Simulation summary

* NaLiTa$_{2}$O$_{4}$ (P$\bar{3}$m1): DFT-PBE a 2.941 Å, unit-cell edge length c 11.16 Å, theoretical density 9.052 g/cc, mean distance to the closest neighbouring atom 2.174 Å, shortest center-to-vertex distance in the Ta coordination polyhedron 2.157 Å, largest Ta–ligand distance in the first coordination shell 2.161 Å
* Au (Fm-3m): revPBE V/N 19 Å^3/atom; vs experimental value: volume 16.96 Å³/atom (diffraction)